Within DFT-r2SCAN, Fe3Co4 (I4/mmm) is found to have a mass per unit volume of 8.45 g cm⁻³, a formation energy ΔEcp relative to the most competing phases of -1 meV per atom, an atomisation energy per atom of 4.89 eV/atom and a total DOS at the Fermi energy of 0.37 per eV per atom.

Within DFT-r2SCAN, CdSe (Fm-3m) is found to have a B0 of 70 GPa. In experiments on it, the bulk modulus is 74 GPa (6-coordinate, high-pressure phase).

the Sn₂In₂Co₃ (010) surface (Immm) was studied in DFT-r2SCAN, where its vacuum work function equals 4.41 eV.

Within r2SCAN+rVV10, ZrSe5 (Cmcm) is found to have a mass per unit volume of 5.11 g cm⁻³, a formation energy ΔEcp relative to the most competing phases of 37 meV per atom, an atomisation energy per atom of 4.04 eV/atom and a total DOS at the Fermi energy of 0.01 per eV per atom.

Within DFT-r2SCAN, the AuY₃ (100) surface (Pnma) is found to have a vacuum work function of 3.20 eV.

Ti₃ScN₄ (R-3m) was studied in DFT-r2SCAN, where its shear modulus μ equals 197 GPa and its modulus of elasticity equals 476 GPa.

Within the RPA on formation and cohesion (on r2SCAN's orbitals), WCaO₄ (I4₁/a) is found to have a RPA cohesive energy of 6.09 eV/atom and a RPA-calculated E_form of -2.79 eV/atom. Experimentally, WCaO4 (I41/a) has a formation enthalpy of -1645.2 kJ/mol (single crystal, 298 K).

Mn₂BaO₄ (P2₁/m) was studied in spin-polarised G₀W₀@HSE06, where its onset of empty d states above EC in HSE06-based G0W0 equals 0.00 eV.

RaGe (Cmcm) was studied in DFT-r2SCAN, where its mass per unit volume equals 6.92 g cm⁻³, its formation energy ΔEcp relative to the most competing phases equals -8 meV per atom, its atomisation energy per atom equals 3.22 eV/atom and its total DOS at the Fermi energy equals 0.25 per eV per atom.

the Co₃MnGe₂ (11-20) surface (P-3m1) was studied in DFT-r2SCAN, where its vacuum work function equals 4.58 eV.

Cu₃SiO₄ (I-42m) was studied in DFT-r2SCAN, where its E_f equals -1.37 eV/atom.

Within DFT-r2SCAN, ThLa₃H₈ (Pm-3m) is found to have an E_f of -0.71 eV/atom.

Ba₅Sb₂O₂ (P4/mmm) was studied in the RPA on the bulk modulus (on r2SCAN's orbitals), where its random phase approximation (RPA) bulk modulus B equals 42.4 GPa.

Within DFT-r2SCAN, the (103) surface of Ta2Si (I4/mcm) is found to have a specific surface energy of 2.88 J/m^2.

Within DFT-PBEsol, the (011) surface of Ti3NiO (Cmcm) (no spin) is found to have a specific surface energy of 2.36 J/m^2.

Within DFT-r2SCAN, NbCaF₆ (R-3m) is found to have an average volume per atom of 18.9 Å³ per atom.

In3GaSb4 (I-42m) was studied in DFT-HSE06, where its calculated minimum direct energy gap equals 0.43 eV.

Co₅O₈ (F-43m) was studied in the RPA on a reaction (on r2SCAN's orbitals, with some energies from r2SCAN) (remark: from its rivals), where its V_avg (RPA, vs. Li, lower cutoff 0.05 V) equals 2.12 V.

InGeSe (R-3m) was studied in DD-r2SCANH with spin-orbit coupling, where its calculated band gap equals 0.85 eV.

Within r2SCAN+U, NiMgGe₂O₆ (R3) is found to have a net magnetization of 0.00 Bohr magnetons per atom.

Within r2SCAN+U, Al₂Mn₃Ge₃O₁₂ (Ia-3d) (remark: the magnetic order is undecided) is found to have a net magnetization of 0.00 Bohr magnetons per atom.

Ca2HgSb (Amm2) was studied in r2SCAN+rVV10, where its E_f equals -0.93 eV/atom.

MnTi₃B₄ (Pm) (no spin) was studied in DFT-r2SCAN, where its mass per unit volume equals 5.14 g cm⁻³, its atomisation energy per atom equals 6.03 eV/atom and its total DOS at the Fermi energy equals 0.308 per eV per atom.

IrBaO₃ (C2/c) was studied in DFT-r2SCAN, where its average volume per atom equals 13.7 Å³ per atom. As measured, IrBaO3 (Pm-3m) has a volume of 13.79 Å³/atom (diffraction).